DFT results

AgRh$_{2}$Si (P4/mmm)
functional: DFT (PBEsol)
direction-averaged ρλ: 10.62 10⁻¹⁶ Ω m²
product of resistivity and electron mean free path in the ab plane: 9.252 10⁻¹⁶ Ω m²
ρ$_{0λ}$ along c: 15.10 10⁻¹⁶ Ω m²
polycrystalline Poisson's ratio ν (Hill average): 0.327
v$_{L}$ (polycrystal): 5.437 km/s
polycrystalline shear wave velocity: 2.758 km/s

CaBeSbH (P3m1)
functional: DFT (r2SCAN)
computed minimum direct band gap: 2.061 eV

BiInS3 (P21/m), +0.8% biaxial strain in the (010) plane
functional: r2SCAN+D4+SOC
computed minimum direct band gap: 1.266 eV
experimental value: BiInS3 (Pnma): band gap = 1.3 eV (film, 500 nm, optical absorption)

Y$_{2}$Cu$_{2}$Ga (Cmmm)
functional: DFT (r2SCAN)
average volume per atom: 19.9 Å^3/atom